First-principles data

compound & space group & case & method & remark & result & experiment \\
\hline
rhombohedral MnPtTe & No. 160 & uniaxial strain ∥ [1-100]: -0.5% & DFT (r2SCAN) & - & DOS within ~0.4 eV of E$_F$ 0.176 states/eV per atom; largest on-site spin moment 4.292 μB & - \\
monoclinic Ca$_2$Co$_3$PdGe$_2$P$_2$ & No. 5 & - & DFT-PBEsol & - & E$_{form}$ -0.74 eV/atom & - \\
Ag3PtCu2Al10 & Amm2 & - & DFT (r2SCAN) & - & E$_{form}$ -0.11 eV/atom & - \\
hexagonal PbHOBr & No. 186 & - & DFT (r2SCAN) & - & m$_h$* (harmonic average over directions) 1.739 m_e; VRH shear modulus G 12.29 GPa; modulus of elasticity (Hill average) 33.49 GPa; C$_{11}$ 56.38 GPa; C$_{12}$ 36.20 GPa & - \\
HfZrMo4O16 & C2 & - & evGW0@r2SCAN & - & calculated minimum vertical band gap 4.957 eV; median energy of optical excitations 8.948 eV & - \\
orthorhombic La$_3$TaS$_7$ & No. 63 & +3% biaxial strain parallel to (001) & M06-2X & - & calculated bandgap 4.38 eV & - \\
TiV3C3 & R3m & -1.5% biaxial strain in the (0001) plane & GAM & - & DOS within ~0.2 eV of E$_F$ 0.639 states/eV per atom; elastic strain energy 5.604 meV per atom; mean biaxial stress (tension positive) -5.987 GPa & - \\
cubic double perovskite barium ferromolybdate & - & -1.6% biaxial strain parallel to (110) & DFT (r2SCAN) & - & DOS within ~0.2 eV of E$_F$ 0.175 states/eV per atom; spin polarization around the Fermi energy -100 %; largest on-site spin moment 3.887 μB; elastic strain energy 7.185 meV per atom; mean biaxial stress (tension positive) -5.316 GPa & unstrained Ba2FeMoO6 (Fm-3m): ordered moment = 4.1 μB (for Fe, 10 K, neutron powder diffraction) \\
orthorhombic ordered Cs$_2$AuP$_{0.5}$As$_{0.5}$ & No. 38 & - & PET-OMat-S+D3(BJ) (machine-learned potential) & - & VRH shear modulus G 7.63 GPa; modulus of elasticity (Hill average) 20.28 GPa; ν (Hill average) 0.329; longitudinal sound speed in the polycrystalline material 2.216 km/s; aggregate shear-wave velocity V$_S$ 1.119 km/s; θ$_D$ from the mean sound velocity 114.0 K & - \\
spinel MgV2O4 & Fd-3m & - & DFT-PBEsol & not the ground state & E$_{form}$ -2.48 eV/atom & - \\
tetragonal Cu$_2$ZnVS$_4$ & No. 82 & - & PET-OMat-S (machine-learned potential) & - & wavenumber of the lowest-lying optical phonon at the Brillouin zone centre (negative if imaginary) 73.39 cm⁻¹ & - \\
monoclinic Rb$_2$PbCl$_4$ & No. 12 & - & mTASK & - & m$_h$* (harmonic average over directions) 2.129 m_e & - \\
tetragonal holmium monoselenide (HoSe) & No. 139 & uniaxial strain ∥ [100]: +2% & DFT-PBEsol & - & calculated bandgap 0.00 eV & - \\
rhombohedral AlTi$_2$NbN$_4$ & No. 160 & - & TPSS & doubtful: it includes the strain energy of another functional's geometry & E$_{form}$ -1.44 eV/atom & - \\
Ta16AlGa & C2/m & at 7.5 GPa & DFT (r2SCAN) & - & lattice parameter along the a axis 10.18 angstrom; b-axis lattice constant 9.563 angstrom; lattice parameter c 6.741 angstrom; theoretical density 16.05 g/cm³; average distance from each atom to its closest neighbor 2.796 angstrom; min. Al–1NN distance 2.797 angstrom & - \\
triclinic C$_{20}$H$_{10}$Cl$_8$O$_4$ & No. 2 & - & SevenNet-l3i5+D3(BJ) (machine-learned potential) & - & incompressibility 10 GPa & - \\